Calculated properties

HSE06 hybrid DFT predicts that GdNa<sub>3</sub>I<sub>6</sub> [P2<sub>1</sub>/c, monoclinic] has a calculated bandgap energy of 3.94 eV.
r2SCAN meta-GGA predicts that NiTmC<sub>2</sub> [Amm2, orthorhombic] (remark: 4f levels left out) has a calculated bandgap energy of 0.00 eV.
HSE06 hybrid DFT predicts that Tl5Nb2S4Br9 [Immm] has a calculated bandgap energy of 2.60 eV.
r2SCAN meta-GGA predicts that Rb2B2Se7 [C2/c] has a calculated bandgap energy of 2.11 eV.
DD-r2SCANH with spin-orbit coupling predicts that MgPb<sub>3</sub>K<sub>8</sub>Cl<sub>16</sub> [C2/m, monoclinic] has a calculated bandgap energy of 5.69 eV.
r2SCAN meta-GGA predicts that Heusler SnFeRu<sub>2</sub> has a calculated bandgap energy of 0.00 eV.
HSE06 hybrid DFT gives SnCu<sub>2</sub>Se<sub>2</sub>S [Cc, monoclinic] a calculated bandgap energy of 0.53 eV.
DD-RSH-CAM with spin-orbit coupling gives Mg<sub>5</sub>SeS<sub>4</sub> [R-3m, rhombohedral] a calculated bandgap energy of 3.36 eV.
r2SCAN meta-GGA predicts that zinc-blende beryllium selenide [F-43m, cubic] has a calculated bandgap energy of 3.12 eV. When BeSe (F-43m) is measured, the band gap is 4.2 eV.
HSE06 hybrid DFT predicts that VMnO<sub>4</sub> [C2/c, monoclinic] has a calculated bandgap energy of 2.60 eV.
evGW0 gives Cd<sub>3</sub>MgTe<sub>4</sub> [P-43m, cubic] a calculated bandgap energy of 2.42 eV.
r2SCAN+rVV10 gives BiRbCl<sub>4</sub> [P2/c, monoclinic] a calculated bandgap energy of 4.13 eV.
HSE06 hybrid DFT gives ScOBr [Pmmn] a calculated bandgap energy of 4.81 eV.
HSE06 hybrid DFT gives ZnLi<sub>2</sub>SiS<sub>4</sub> [Pmn2<sub>1</sub>, orthorhombic] a calculated bandgap energy of 4.09 eV. When ZnLi2SiS4 (orthorhombic) is measured, the band gap is 3.9 eV.
HSE06 hybrid DFT gives MgFe3Cr8O16 [P-4m2] a calculated bandgap energy of 2.81 eV.
HSEsol gives In<sub>7</sub>BiLa<sub>24</sub>O<sub>48</sub> [Cm, monoclinic] a calculated bandgap energy of 3.42 eV.
DD-r2SCANH with spin-orbit coupling gives V<sub>3</sub>InO<sub>9</sub> [C2/c, monoclinic] a calculated bandgap energy of 5.73 eV.
DD-r2SCANH with spin-orbit coupling gives Ag2MgGeO4 [Pc] a calculated bandgap energy of 3.10 eV.
HSE06 hybrid DFT predicts that cubic antiperovskite Ca<sub>3</sub>PN has a calculated bandgap energy of 1.63 eV.
GW (G0W0 from r2SCAN) gives YTa3N6 [P21/m] (start: r²SCAN) a calculated bandgap energy of 0.88 eV.
r2SCAN meta-GGA gives Fe<sub>4</sub>BaCsAs<sub>4</sub> [Cmmm, orthorhombic] a calculated bandgap energy of 0.00 eV. Experiment gives Fe4BaCsAs4 (phase not stated) a band gap of 0 eV (a metal, no gap).
HSE06 hybrid DFT predicts that Bi<sub>4</sub>Te<sub>5</sub>Se [C2/m, monoclinic] (remark: without spin-orbit coupling) has a calculated bandgap energy of 0.07 eV.
HSE06 hybrid DFT gives NbAlCa<sub>2</sub>O<sub>6</sub> [Fm-3m, cubic] a calculated bandgap energy of 4.54 eV.
r2SCAN meta-GGA gives RhSb3 [Im-3] a calculated bandgap energy of 0.00 eV.
r2SCAN0 gives TcSc<sub>8</sub>Si<sub>7</sub>O<sub>28</sub> [Cm, monoclinic] a calculated bandgap energy of 3.49 eV.
r2SCANh gives Y<sub>3</sub>Ag<sub>4</sub>SbS<sub>8</sub>O<sub>32</sub> [Cm, monoclinic] (ISPIN = 1) a calculated bandgap energy of 4.94 eV.
HSE06 hybrid DFT predicts that Tm<sub>2</sub>GeS [R-3m, rhombohedral] (remark: 4f levels left out) has a calculated bandgap energy of 0.00 eV.
HSE06 hybrid DFT gives wurtzite-derived magnesium germanium nitride a calculated bandgap energy of 4.11 eV. Measurements on MgGeN2 (Pna21) find a band gap of 4.28 eV (film, optical transmittance).
r2SCANh gives Al<sub>2</sub>Te<sub>4</sub>O<sub>11</sub> [P2<sub>1</sub>/c, monoclinic] a calculated bandgap energy of 3.97 eV.
HSE06 hybrid DFT predicts that IrIn<sub>24</sub>As<sub>7</sub>Se<sub>48</sub> [P1, triclinic] has a calculated bandgap energy of 1.22 eV.
HSE06+D3 gives W<sub>7</sub>FeS<sub>16</sub> [Cm, monoclinic] (ISPIN = 1) a calculated bandgap energy of 0.59 eV.
DD-r2SCANH with spin-orbit coupling predicts that In<sub>2</sub>MgSe<sub>2</sub>S<sub>2</sub> [R-3m, rhombohedral] has a calculated bandgap energy of 2.59 eV.